Calculated properties

GeSiO$_4$ [C2, No. 5], (001) plane strained biaxially by +1.5%, remaining dimensions unchanged by LDA (remark: doubtful) => hole mass (harmonic mean over directions) 3.175 m_e
wurtzite GaP by GW (G₀W₀@PBE) => calculated band gap 2.1 eV; vs observed: GaP (P63mc): band gap = 2.19 eV (nanostructure, film, 10 K, photoluminescence excitation)